Calculated properties

As measured, Sc2O3 (Ia-3) has a band gap of 6.0 eV (cubic).
Task: estimate the r2SCAN with independent particles and HSE06's gap, where absorption reaches 1 per μm result for cubic Sc2O3 (space group Ia-3) (on the r2SCAN structure).
Answer: theoretical optical band gap 6.26 eV

Measurements on F3KMn (Pm-3m) find a shear modulus of 30.96 GPa (cubic perovskite, 298 K, Hill average of single-crystal elastic constants, ultrasonic pulse), a Poisson's ratio of 0.294 (cubic perovskite, 298 K, Hill average of single-crystal elastic constants, ultrasonic pulse), a C11 of 115.3 GPa (perovskite, 293 K, sound velocity) and a C12 of 39.7 GPa (perovskite, 293 K, sound velocity).
Task: estimate the vdW-DF-cx result for cubic perovskite F₃KMn (space group Pm-3m, #221).
Answer: aggregate shear modulus 29.0 GPa, Young's modulus of a randomly oriented polycrystal 75.6 GPa, ν_iso 0.305, elastic stiffness coefficient c11 114 GPa, elastic stiffness coefficient c12 39.8 GPa and elastic stiffness coefficient c13 39.8 GPa

Experimentally, GdPdBi (F-43m) has a Young's modulus of 102 GPa (half-Heusler, polycrystal, spark plasma sintered, PEM).
Task: estimate the revPBE+D3 result for GdPdBi (space group F-43m).
Answer: aggregate shear modulus 40.9 GPa, Young's modulus of a randomly oriented polycrystal 106 GPa, ν_iso 0.296, elastic stiffness coefficient c11 142 GPa, elastic stiffness coefficient c12 58.9 GPa and elastic stiffness coefficient c13 58.9 GPa

Q: What does revPBE+D3 give for CaTa2O6 (space group Pnma)?
A: The clamped-ion dielectric permittivity ε(∞) is 4.89.

Task: estimate the DFT-HSE06 result for BrFPb (space group P4/nmm, #129).
Answer: formation enthalpy -1.72 eV atom⁻¹

Experimentally, HfMo2 (Fd-3m) has a formation enthalpy of -19.2 kJ/mol (powder, high-temperature direct synthesis calorimetry).
Q: What does MACE-MPA-0 (a learned potential that was trained on PBE), at its own relaxed structure and not DFT's give for HfMo₂ (space group Fd-3m, #227)?
A: The formation enthalpy is -0.18 eV atom⁻¹.

Task: estimate the r2SCANh result for HoPO4 (space group I41/amd) (remark: 4f levels left out).
Answer: theoretical VBM–CBM gap 7.84 eV

When HgS8Sb4 (C2/c) is measured, the electronic permittivity is 7 (livingstonite, 295 K).
Task: estimate the r2SCAN+rVV10 with independent particles and HSE06's gap result for livingstonite HgS₈Sb₄ (on the r2SCAN+rVV10 structure).
Answer: clamped-ion dielectric permittivity ε(∞) 10.3

Q: What does r2SCAN+D4 give for Ca₃LiO₆Os (space group R-3c, #167)?
A: The formation enthalpy is -2.55 eV atom⁻¹.

Experimentally, ISbSe (Pnma) has a formation enthalpy of -22.3 kcal/mol (vapour pressure measurement).
Task: estimate the MS2 result for ISbSe (space group Pnma, #62).
Answer: formation enthalpy -0.31 eV atom⁻¹

In experiments on As2BaPd2 (I4/mmm), a = 4.486, c = 10.315 Å (high-temperature form, ThCr2Si2 type).
Q: What does optB86b-vdW give for ThCr2Si2-type As₂BaPd₂ (space group I4/mmm, #139)?
A: The a-axis lattice constant is 4.500 Å and the unit-cell parameter c is 10.401 Å.

In experiments on Pt2Si (I4/mmm), the formation enthalpy is -213 kJ/mol (298 K).
Q: What does r2SCANh give for Pt2Si (space group I4/mmm)?
A: The formation enthalpy is -0.83 eV atom⁻¹.

Q: What does r2SCAN+D4 give for Nd₁₀OSe₁₄ (space group I4₁/acd, #142) (remark: 4f levels left out)?
A: The theoretical minimum direct band gap is 1.78 eV.

Q: What does PBE+D3 give for Dy₃Ga₅O₁₂ garnet?
A: The clamped-ion dielectric permittivity ε(∞) is 4.17.

Task: estimate the revPBE+D3 result for CsSe₃YZn (space group Cmcm, #63).
Answer: formation enthalpy -1.41 eV atom⁻¹

In the lab, TiCoSb (F-43m) shows a longitudinal speed of sound of 5.699 km/s, a transverse speed of sound of 3.23 km/s (half-Heusler, ceramic) and a Debye temperature of 417 K (half-Heusler, from elastic constants, sound velocity measurement).
Q: What does r2SCAN+D4 give for half-Heusler TiCoSb (space group F-43m)?
A: The longitudinal sound speed cl is 5.98 km/s, the transverse speed of sound is 3.37 km/s and the θD is 437 K.

Measurements on MnPSe3 (R-3) find a = 6.387, c = 19.996 Å (rhombohedral layered van der Waals, hexagonal setting, diffraction).
Q: What does SCAN give for MnPSe₃ (space group R-3, #148)?
A: The a-axis lattice constant is 6.369 Å and the unit-cell parameter c is 20.696 Å.

As measured, FeLuO3 (Pnma) has an optical gap of 2.06 eV (orthorhombic perovskite, powder, direct-transition Tauc fit, UV-vis absorbance).
Task: estimate the B3LYP result for o-FeLuO₃ (on the r2SCAN+U structure).
Answer: theoretical minimum direct band gap 3.57 eV

Q: What does optB88-vdW give for BFeO₄Pb (space group Pnma, #62) (remark: in its own antiferromagnetic order)?
A: The net spin moment is 0.00 μB/atom.

Q: What does revPBE give for B₄Cr₃ (space group Immm, #71)?
A: The Cr spin moment is 0.00 Bohr magnetons.

Q: What does RPBE give for B2 CoAl (space group Pm-3m)?
A: The Co spin moment is 0.00 Bohr magnetons.

Experimentally, LiInS2 (Pna21) has a band gap of 3.57 eV (orthorhombic wurtzite-type (beta-NaFeO2 type), single crystal, 300 K, optical absorption edge).
Task: estimate the G0W0@HSE06 result for LiInS2 (space group Pna21) (on the r2SCAN structure).
Answer: theoretical VBM–CBM gap 4.11 eV

Experimentally, HfSi (Pnma) has a volume of 16.97 Å³/atom (diffraction).
Task: estimate the SCAN result for FeB-type HfSi (space group Pnma).
Answer: V/N 16.7 Å³ per atom

Experimentally, S4Tl3V (I-43m) has an optical gap of 1.8 eV (optical transmittance edge).
Q: What does G0W0@r2SCAN give for S₄Tl₃V (space group I-43m, #217) (on the r2SCAN+rVV10 structure)?
A: The theoretical minimum direct band gap is 2.91 eV.